Computed values

Zn3InGaO6 (R3m, no. 160) (uniaxial strain ε = +1.2% along [1-100]) was studied in PBEsol, where its CBM effective mass equals 0.18 m0. In the lab, unstrained Zn3InGaO6 (R-3m) shows an electron mass of 0.2 m_e (Seebeck coefficient against carrier density).